Computed values

KRb₃Sr₄Bi₂As₂ [Imm2, #44] / optPBE-vdW / energy of formation -0.8 eV per atom
Hf₄Ti₄BiAsSb₂ [Amm2, #38] / PET-OMAD-S (machine-learned potential) / energy of formation -0.5 eV per atom
Al₅Ni intermetallic [P4/mmm, #123] / OFR2 / energy of formation -0.2 eV per atom
Ca₄N₂ClI [R-3m, #166] / PET-OMat-S (machine-learned potential) / energy of formation -1.5 eV per atom
MgCo2P2 [I4/mmm] / RPA@r²SCAN / energy of formation -0.5 eV per atom
InGa5As6 [P3m1] / PET-OMat-S+D3(BJ) (machine-learned potential) / energy of formation -0.2 eV per atom
Ti₃Cu₂ intermetallic [I4/mmm, #139] / SevenNet-0 (machine-learned potential) / energy of formation -0.1 eV per atom
magnesium cadmium mercury telluride MgCdHgTe₃ [Imm2, #44] / r²SCAN / energy of formation -0.6 eV per atom
barium silver gold antimonide Ba₂AgAuSb₂ [Pc, #7] / GGA-PBEsol / energy of formation -0.8 eV per atom
NbSn2PtS8 [P2/m] / DFT-LDA / energy of formation -0.8 eV per atom
ZrPtS₃Te [P3m1, #156] / DFT-LDA (remark: doubtful: it includes the strain energy of another functional's geometry) / energy of formation -0.9 eV per atom
SrSi2 [P4332] / DFT-LDA / energy of formation -0.4 eV per atom [experiment: SrSi2 (I41/amd): formation enthalpy -120.9 kJ/mol (298 K, Knudsen effusion mass spectrometry and weight loss)]
TiAuIn intermetallic [P6₃/mmc, #194] / DFT-LDA / energy of formation -0.3 eV per atom
Mn₂OsC₆As₆ [P-31m, #162] / r²SCAN / energy of formation 1.1 eV per atom
Sc₂CO [R-3m, #166] / GGA-PBEsol / energy of formation -1.9 eV per atom
Ti5Mo [Cmmm] / r²SCAN (remark: doubtful: it includes the strain energy of another functional's geometry) / energy of formation 0.0 eV per atom
MgAs₂S₆ [C2/m, #12] / MS0 (remark: doubtful: it includes the strain energy of another functional's geometry) / energy of formation -0.2 eV per atom
Ba₃BeN₂O [P4/mmm, #123] / BLYP / energy of formation -1.4 eV per atom
AgHgSbO₄ [I-4, #82] / GGA-PBEsol / energy of formation -0.6 eV per atom
MnFe₂Al₃ intermetallic [Cmmm, #65] / AM05 (remark: doubtful: it includes the strain energy of another functional's geometry) / energy of formation -0.3 eV per atom
Si₅C₃ [R3m, #160] / PET-OMAD-S (machine-learned potential) / energy of formation 0.2 eV per atom
sodium silver indium chloride NaAg₂InCl₆ [R3, #146] / WC / energy of formation -1.0 eV per atom
CaPdCu intermetallic [Imma, #74] / optPBE-vdW (remark: doubtful: it includes the strain energy of another functional's geometry) / energy of formation -0.5 eV per atom
Sr₂LaYAg₂Se₆ [Cm, #8] / GGA-PBEsol / energy of formation -1.5 eV per atom
Mg₄ZnCd₃Hg₄ intermetallic [P-43m, #215] / DFT-LDA / energy of formation -0.1 eV per atom
FeBe₃ intermetallic [P4/mmm, #123] / MACE-MPA-0 (machine-learned potential) (remark: not the ground state) / energy of formation -0.2 eV per atom
Ba2SnGe [Amm2] / MACE-MPA-0 (machine-learned potential) / energy of formation -0.6 eV per atom
potassium rhodium selenide KRhSe₂ [R3m, #160] / r²SCAN / energy of formation -0.9 eV per atom
GaIn₄P₂As₃ [I-4m2, #119] / AM05 / energy of formation -0.2 eV per atom
barium lanthanum aluminum germanide BaLaAl₂Ge₂ [P-3m1, #164] / r²SCAN+D3(BJ) (remark: doubtful: it includes the strain energy of another functional's geometry) / energy of formation -0.7 eV per atom
Ca2AgInTe4 [I-42m] / r²SCAN / energy of formation -1.0 eV per atom
CoAl₄As₄Se [R3m, #160] / r²SCAN / energy of formation -0.6 eV per atom